| Formula | Space group | System | experiment | Functional | Remark | Result |
|---|---|---|---|---|---|---|
| In$_3$Te | Pnma, #62 | (1 1 0) surface, d$_{slab}$ = 8.8 Å | - | r2SCAN | doubtful | density of states within about 0.2 eV of the Fermi level 0.205 states/eV per atom |
| D019 Fe3Ga | P63/mmc | - | Fe3Ga (Fm-3m): ordered moment 1.7 μB (for Fe) | PBEsol | - | density of states within about 0.4 eV of the Fermi level 0.831 states/eV per atom; spin polarisation near the Fermi level -1.26 %; largest spin moment on one atom 2.171 μB |